Calculated properties

When ZrTiO4 (columbite-type (alpha-PbO2), disordered cations, Pbcn) is measured, the bulk modulus is 144 GPa (ceramic, 300 K, high-pressure x-ray diffraction). At the DFT-PBEsol level, orthorhombic ZrTiO4 in Pmc2_1, orthorhombic shows a B0 of 34 GPa. At the RPA@r²SCAN level, TiRh3 in Pm-3m shows a ΔHf of -0.62 eV atom⁻¹. At the DFT-HSE06 level, rhombohedral Bi2TeS in R3m, rhombohedral (remark: without LO-TO splitting) shows a maximum zone-center phonon frequency (no LO-TO splitting) of 140 1/cm. According to DFT-PBEsol, rhombohedral AgNaF6 in R-3, rhombohedral (uniaxial strain ε = -1% along [1-100]) has an ε(0) of 4.6. According to PET-MAD-S 1.6 (machine-learned potential), tetragonal PtWZr6 in I4/mmm, tetragonal (uniaxial strain ε = -1.6% along [110]) (remark: without LO-TO splitting) has a maximum zone-center phonon frequency (no LO-TO splitting) of 196 1/cm. According to PET-MAD-S 1.6 (machine-learned potential), tetragonal PbGe2 in I4_1/amd, tetragonal has an average volume per atom of 29.0 Å3/atom. At the DFT-PBEsol level, Fe6Ir2RhAu3 in C2/m shows a B0 of 210 GPa. At the MACE-MPA-0+D3(BJ) (machine-learned potential) level, ScAlN2 in P4/mmm shows an average volume per atom of 10.0 Å3/atom. At the vdW-DF3-opt1 level, tetragonal Sr2TeS in P4/mmm, tetragonal shows a mixing energy relative to SrS and SrTe in the Fm-3m structure of 99.75 meV/atom. At the DFT-PBEsol level, trigonal Mo2WS5Se in P3m1, trigonal shows an electron effective mass of 0.62 m₀. According to BLYP, orthorhombic GaZn3Hf2 in Pmm2, orthorhombic has a computed band gap Eg of 0.00 eV. At the HSE12 level, cubic Mn7Co in Fm-3m, cubic (using the CoNi7 cell parameters) shows an average DOS within approximately ±0.2 eV of the Fermi level of 0.186 states/eV per atom, a spin polarization ratio near the Fermi energy of 12.62 % and a maximum local spin moment of 3.772 μ_B. According to PET-MAD-S 1.6 (machine-learned potential), tetragonal ScCaBa2Sb2 in P-4m2, tetragonal has a GH of 19.67 GPa, a VRH-averaged elastic modulus E of 49.88 GPa, an elastic stiffness c11 of 59.11 GPa, an elastic stiffness c12 of 25.66 GPa, an elastic stiffness c13 of 23.94 GPa and an elastic stiffness c33 of 57.53 GPa. At the DFT-r2SCAN level, tetragonal AlIn4As5 in I-4, tetragonal shows an average volume per atom of 27.2 Å3/atom. At the DFT-PBEsol level, orthorhombic InRh3Mg2 in Cmmm, orthorhombic (uniaxial strain ε = -0.75% along [100]) shows a lowest optical phonon frequency at Γ (imaginary shown as negative) of 82.10 1/cm. At the HSE12s level, monoclinic Mo10NbTa in C2/m, monoclinic shows a computed band gap Eg of 0.00 eV. According to DFT-r2SCAN, trigonal AlGa2BSb4 in P3m1, trigonal (-2% biaxial strain parallel to (0001)) has an average volume per atom of 25.4 Å3/atom. At the HSEsol level, rhombohedral InAlAg2 in R3m, rhombohedral shows an average DOS within approximately ±0.2 eV of the Fermi level of 0.279 states/eV per atom and an average vF of 13.07 10⁵ m/s. At the DFT-r2SCAN level, triclinic CdBeGeS3O in P1, triclinic (+2% biaxial strain parallel to (010)) shows an a-axis lattice constant of 5.354 Å, a unit-cell edge length b of 5.449 Å, a lattice parameter c of 5.896 Å, a ρ of 3.784 g cm⁻³, a mean nearest-neighbour distance of 1.962 Å and a distance from beryllium to the closest atom in its first coordination shell of 1.581 Å. At the DFT-PBEsol level, NaSnAs in P3m1 shows an elastic stiffness c13 of 13.71 GPa, an elastic stiffness c33 of 39.03 GPa, an elastic stiffness c44 of 10.21 GPa, a ν (Hill average) of 0.263, a speed of sound (longitudinal, polycrystalline) of 3.396 km/s and a transverse wave speed cT in a polycrystalline solid of 1.925 km/s. According to BEEF-vdW, cubic Pd3NiRu4P4 in P-43m, cubic has a B0 of 200 GPa. At the DFT-r2SCAN level, orthorhombic Co2Ce2Si5Ge in Amm2, orthorhombic shows a mean nearest-neighbor distance dNN(Si) of 2.238 Å. In the lab, unstrained Ca2CuO3 (Immm) shows a highest zone-centre phonon of 670 cm⁻¹ (powder, FTIR transmission). At the DFT-r2SCAN level, orthorhombic dicalcium cuprate in Immm, orthorhombic (uniaxial strain ε = -2% along [100]) (remark: without LO-TO splitting) shows a maximum zone-center phonon frequency (no LO-TO splitting) of 654 1/cm. According to r²SCAN+D3(BJ), V6PtCd in Pm-3 has an average volume per atom of 13.9 Å3/atom. At the r²SCAN+rVV10 level, AlHfZn in I4mm shows an in-plane ρ0 × λ (⊥ c) of 9.346 10⁻¹⁶ Ω m² and a ρλ along the c-axis of 25.20 10⁻¹⁶ Ω m². At the HSE06+D3(BJ) level, trigonal ZrTiS2Se2 in P-3m1, trigonal (under 6 GPa pressure) shows an average DOS within approximately ±0.2 eV of the Fermi level of 0.105 states/eV per atom. According to HISS, monoclinic InRhO4 in P2_1/c, monoclinic has an average volume per atom of 11.3 Å3/atom. At the GAM level, monoclinic HfNa2Br6 in C2/m, monoclinic shows an average volume per atom of 33.1 Å3/atom. At the rSCAN level, rhombohedral SnGe in R-3m, rhombohedral (under 2 GPa pressure) shows an average DOS within approximately ±0.2 eV of the Fermi level of 0.131 states/eV per atom. According to DFT-PBEsol, tetragonal Cu2CaSiTe4 in I-42m, tetragonal has a lowest optical phonon frequency at Γ (imaginary shown as negative) of 12.31 1/cm. According to DFT-PBEsol, cubic tribarium silicate in P-43m, cubic has an electron effective mass of 0.41 m₀. According to WC, Pt6AuAs in Fm-3m (remark: doubtful: it includes the strain energy of another functional's geometry) has a ΔHf of 0.02 eV atom⁻¹.